Computed values

When a 2D form of HfSn2S4Se2 is calculated with vdW-DF-cx, the calculated largest energy gap near the Fermi level is 0.657 eV and the calculated occupied-unoccupied gap is 0.657 eV. We ran DFT-LDA on a neutral missing Ga atom (VGa) in wurtzite GaP [P6_3mc] (under -1.5% of biaxial strain in the (0001) plane, 36-atom cell) and found that its calculated largest energy gap near the Fermi level is 1.210 eV and its calculated occupied-unoccupied gap is 0.000 eV. Measurements on GaP (P63mc) find a band gap of 2.19 eV (nanostructure, film, 10 K, photoluminescence excitation). We ran MACE-MPA-0 (machine-learned potential) on VWN2 [Imm2] and found that its bulk elastic modulus is 335 GPa. We ran DFT-LDA on neutral interstitial Mo (Mo_i) in TaWMo2Se8 [Pmm2] (24-atom cell, from the pure elements) (remark: doubtful: it includes the strain energy of another functional's geometry) and found that its defect formation enthalpy ΔH_f is 4.27 eV. We ran DFT-LDA on a 2D form of 3R-NbS2 (2 layers) and found that its density of states within about 0.2 eV of the Fermi energy is 0.838 states/eV per atom. We ran DFT-LDA on 1T-PtTe2 (remark: doubtful) and found that its mean carrier speed at the Fermi energy is 5.391 10⁵ m/s. When a 2D form of TaSnSe4 [P2/m] (2 layers) is calculated with PBE+D3(BJ), the density of states within about 0.2 eV of the Fermi energy is 0.394 states/eV per atom. When a GaAlP2(100) slab [Pmn2_1] (7.7 Å film) is calculated with DFT (PBEsol), the ionization energy is 5.72 eV. When a (11-20) film of CdHgS2 (about 8 Å thick, with Te for the outermost S) is calculated with DFT (PBE), the CBM depth below vacuum is 3.73 eV. We ran r²SCAN+rVV10 on HfZr [P-6m2] and found that its density of states within about 0.2 eV of the Fermi energy is 0.761 states/eV per atom and its mean carrier speed at the Fermi energy is 3.681 10⁵ m/s. We ran PBE+D3(BJ) on a rutile GeO2(100) slab (4.4 Å film) (remark: doubtful: it includes the strain energy of another functional's geometry) and found that its specific surface energy is 1.07 J/m². We ran r²SCAN+D3(BJ) on HfSnS2Se2 [P3m1] and found that its lattice parameter a is 3.716 angstrom and its c is 12.15 angstrom.